First-principles data

compound & space group & case & expt. & method & remark & result \\
\hline
orthorhombic WTiSi & Pnma & Mg atom occupying a Ti lattice site (Mg$_{Ti}$), 1/8 substitution & - & DFT-r2SCAN & - & length of lattice vector a 6.751 angstrom; unit-cell parameter b 3.367 angstrom; lattice parameter c 8.070 angstrom; ⟨d⟩ from the doped site to its 15 NNs 3.009 angstrom; change in cell volume per atom 0.827 % \\
monoclinic Pd$_{2}$Ge$_{2}$S$_{4}$TeSe & Cm & - & - & MACE-MPA-0 (machine-learned potential) & doubtful: it includes the strain energy of another functional's geometry & formation energy referenced to the C2/m phases of PdGeS$_{2}$Se and PdGeS$_{2}$Te -1.604 meV per atom \\
orthorhombic calcium hafnium sulfide (CaHfS$_{3}$) & Pnma & (100) surface plane, 10.4 Å thin film & - & DFT-HSE06 & - & computed direct band gap 2.720 eV \\
4H-stannic sulfide & - & Si atom occupying a Sn lattice site (Si$_{Sn}$), 1/8 substitution & undoped SnS2 (4-layer polytype, P63mc): band gap 2.22 eV (optical absorption) & DFT (LDA) & - & computed maximum gap around the Fermi energy 0.854 eV; computed energy of the lowest unoccupied state relative to the highest occupied state 0.854 eV \\
orthorhombic Cu$_{5}$PtCo$_{3}$ & Fmm2 & - & - & DFT-r2SCAN & - & mean Pt–neighbor distance (12 nearest neighbors) 2.597 angstrom \\
diamond cubic Si & Fd-3m & (311) surface, 16.4 Å film, hydrogen-capped & - & DFT (LDA) & - & electron affinity (EA) 4.07 eV \\
monoclinic Al$_{6}$AsSb$_{5}$ (100) & C2 & 12.9 Å thin film & - & TPSS & doubtful: it includes the strain energy of another functional's geometry & γ$_{surf}$ 0.55 J m⁻² \\
tetragonal TaTiSi & P4/nmm & - & - & PET-MAD-S 1.6 (machine-learned potential) & - & lowest zone-center optical phonon frequency (negative if imaginary) 90.23 cm-1 \\
hexagonal CuNi$_{5}$ (11$\bar{2}$0) & P$\bar{6}$m2 & 3.7 Å thin film & - & DFT-PBEsol & - & magnetic moment 0.59 μ_B/atom \\
SrCoNi2 & R-3m & (11-20) surface, 4.0 Å film & - & DFT (LDA) & - & WF 3.70 eV \\
tetragonal NbTiGe & I4/mmm & - & - & PET-OMAD-S (machine-learned potential) & without LO-TO splitting & maximum zone-center phonon frequency (no LO-TO splitting) 289 cm-1 \\
rhombohedral BiLi$_{2}$RbCl$_{6}$ & R$\bar{3}$ & Si atom occupying a Bi lattice site (Si$_{Bi}$), 1/4 substitution & - & DFT-r2SCAN & - & ΔE$_{sub}$ 1.56 eV \\
monoclinic antimony oxysulfide (Sb$_{2}$OS$_{2}$) & C2/m & - & - & DFT-HSE06 & - & computed band-gap energy 1.98 eV \\
trigonal Al$_{3}$Cu$_{2}$RhHf$_{3}$ & P31m & Fe atom occupying a Rh lattice site (Fe$_{Rh}$), 1/6 substitution & - & mBEEF & - & DOS near E$_{F}$ (about ±0.4 eV) 0.657 states/eV per atom \\
γ-Ta$_{2}$Ba$_{4}$O$_{9}$ & P6$_{3}$/m & - & - & vdW-DF2 & doubtful: it includes the strain energy of another functional's geometry & enthalpy of formation -3.46 eV/atom \\
hexagonal dilithium sulfide (Li$_{2}$S) & P6$_{3}$/mmc & (11$\bar{2}$0) surface plane, 9.7 Å thin film & - & DFT-r2SCAN & - & mean nearest-neighbour distance 2.299 angstrom; film thickness measured between the outermost atomic centers 7.678 angstrom; min. internuclear distance 2.205 angstrom \\
trigonal Ta$_{2}$ScSr$_{3}$O$_{9}$ & P$\bar{3}$m1 & Ba atom occupying a Sr lattice site (Ba$_{Sr}$) (site 2 of 2), 1/6 substitution & - & N12 & - & DOS near E$_{F}$ (about ±0.4 eV) 0.194 states/eV per atom \\
rock-salt AgBr & Fm-3m & I substituting for Br, 1 in 16 & undoped AgBr (Fm-3m): band gap 2.5 eV (powder, UV-vis diffuse reflectance) & PBEsol0 & - & computed maximum gap around the Fermi energy 2.451 eV; computed energy of the lowest unoccupied state relative to the highest occupied state 2.451 eV \\
tetragonal disilicon carbide (Si$_{2}$C) & I$\bar{4}$m2 & (100) surface plane, 8.1 Å thin film & - & Tersoff (force field) & - & γ$_{surf}$ 1.64 J m⁻² \\
Y2Cu2O5 & C2/m & - & - & DFT-r2SCAN & - & length of lattice vector a 12.37 angstrom; unit-cell parameter b 3.903 angstrom; lattice parameter c 4.865 angstrom; density 5.858 g/cc; mean nearest-neighbour distance 1.979 angstrom; lattice angle β of the conventional cell 111.7 deg \\
triclinic Ag$_{2}$Ba$_{2}$Se$_{3}$ & P$\bar{1}$ & Cd atom occupying an Ag lattice site (Cd$_{Ag}$) (site 2 of 2), 1/8 substitution & - & DFT-r2SCAN & - & length of lattice vector a 4.421 angstrom; unit-cell parameter b 8.518 angstrom; lattice parameter c 11.48 angstrom; ⟨d⟩ from the doped site to its 6 NNs 2.896 angstrom; change in cell volume per atom 1.337 % \\
SnSeTe & - & Fe atom occupying a Sn lattice site (Fe$_{Sn}$) in a sheet, 1/8 substitution & - & r²SCAN+rVV10 & - & WF 5.16 eV \\
rhombohedral BeCsBr$_{3}$ & R3m & neutral interstitial Cu atom (Cu$_{i}$), periodic cell with 35 atoms & - & N12 & - & total magnetization of the cell 0.998 μ_B; largest single-site spin moment (m$_{max}$) 0.210 μ_B \\
In2Al2AsSb3 & Cm & Te substituting for As (next to 3 Al and 1 In), 1 in 6 & - & DFT-r2SCAN & - & length of lattice vector a 7.709 angstrom; unit-cell parameter b 4.437 angstrom; lattice parameter c 29.08 angstrom; ⟨d⟩ from the doped site to its 4 NNs 2.888 angstrom; change in cell volume per atom 1.407 % \\
orthorhombic BiGaSr & Pnma & - & - & optB88-vdW & - & DOS near E$_{F}$ (about ±0.4 eV) 0.199 states/eV per atom \\
monoclinic Mg$_{2}$Ge$_{2}$P$_{3}$Sb & C2 & - & - & DFT-r2SCAN & - & electron band mass 0.24 m_0 \\
Pt3Cu & P4/mmm & (110) surface, 3.9 Å film & - & MEAM (force field) & - & γ$_{surf}$ 2.12 J m⁻² \\
tetragonal Al$_{4}$Fe$_{5}$Si & P4/mmm & - & - & DFT-HSE06 & - & computed band-gap energy 0.00 eV \\
orthorhombic diyttrium tritelluride (Y$_{2}$Te$_{3}$) & Fddd & (001) surface plane, 19.3 Å thin film & - & DFT-PBEsol & - & ionization potential (IP) 4.83 eV \\
monoclinic W$_{3}$O$_{8}$ & P2/c & Ta atom occupying a W lattice site (Ta$_{W}$) (site 1 of 2), 1/12 substitution & - & DFT-r2SCAN & - & DOS near E$_{F}$ (about ±0.4 eV) 0.373 states/eV per atom \\
Y3Ni6Al2 & Im-3m & Zn substituting for Al, 1 in 8 & - & DFT-r2SCAN & - & length of lattice vector a 8.875 angstrom; ⟨d⟩ from the doped site to its 6 NNs 2.472 angstrom; change in cell volume per atom -0.210 % \\
orthorhombic InAuNiPd & Pmmm & neutral Ni on the In site (Ni$_{In}$), periodic cell with 32 atoms & - & DFT-r2SCAN & - & DOS near E$_{F}$ (about ±0.4 eV) 0.602 states/eV per atom; spin polarization P close to the Fermi level -23.04 %; total magnetization of the cell 1.768 μ_B; largest single-site spin moment (m$_{max}$) 1.024 μ_B \\